Cu2CrGaO4 (space group P-3m1), spins parallel by LDA -> calculated E_gap 0.5 eV; vs expt.: CuGa0.5Cr0.5O2 (alloy, rhombohedral delafossite, R-3m): band gap = 2.79 eV (film, 300 K, UV-Vis transmittance)
BaCoGa6 (space group P4/mmm), at 15 GPa by r²SCAN -> calculated E_gap 0.0 eV
N (space group R-3c), at 1 GPa by evGW0@r2SCAN -> calculated E_gap 13.8 eV; vs expt.: N2 (Pa-3): optical gap = 8.5 eV (film, 6 K, VUV absorption)
Li2CN2 (space group I4/mmm) by GW (G0W0 from PBEsol) -> calculated E_gap 5.9 eV
Cu7Cd (space group Fm-3m) by LDA -> calculated E_gap 0.0 eV
LiFeF6 (space group R-3) by MS1 -> calculated E_gap 2.0 eV
Ta2WMo6 (space group C2/m), +2% uniaxial strain along [001] by HISS -> calculated E_gap 0.0 eV
CdI2-type SiS2 by HSE06+D3 -> calculated E_gap 2.3 eV
UIr (space group P2_1/c), +1.5% uniaxial strain along [010] by optPBE-vdW -> calculated E_gap 0.0 eV; vs expt.: unstrained UIr (P21/c): band gap = 0 eV (a metal, no gap)
Cu3Ag3Sn2Bi2 (space group Pm) by LDA -> calculated E_gap 0.0 eV
SnBr4 (space group C2/c), at 8 GPa by HSE06+D3 -> calculated E_gap 3.2 eV
Pb2ZnS2Se (space group Cmc21), on the lattice of Cd2ZnS2Se by r2SCANh -> calculated E_gap 1.6 eV
CaCd (space group Pnma) by HISS -> calculated E_gap 0.0 eV
BiP (space group C2/m), at 0.5 GPa by HSE12s -> calculated E_gap 0.0 eV
S (space group P2_1/c), at 4 GPa by LDA -> calculated E_gap 1.8 eV; vs expt.: S (orthorhombic, Fddd) at ambient pressure: band gap = 2.6 eV
Hf4Pt4Zn3Cd (space group P-1) by r²SCAN -> calculated E_gap 0.0 eV
VRuIrSi3 (space group Pmm2) by GGA-PBEsol -> calculated E_gap 0.0 eV
Sc6AsS4 (space group Cmcm) by HSE -> calculated E_gap 0.0 eV
InSeBr (space group P6_3mc) by vdW-DF3-opt2 -> calculated E_gap 1.5 eV
TaTe2 (space group Fmm2) by HSE06+D3(BJ) -> calculated E_gap 0.0 eV; vs expt.: TaTe2 (C2/m): band gap = 0 eV (metallic, no gap)
Mg2CdZnTe4 (space group Pmm2) by HSE -> calculated E_gap 2.3 eV
InGa3S4 (space group R3m) by r2SCAN+D3(BJ) -> calculated E_gap 1.7 eV
TiAgGa (space group P6_3/mmc), +1.5% biaxial strain in the (0001) plane, other dimensions held by GGA-PBEsol -> calculated E_gap 0.0 eV
Zn6TiO8 (space group Fm-3m) by mBJ -> calculated E_gap 3.5 eV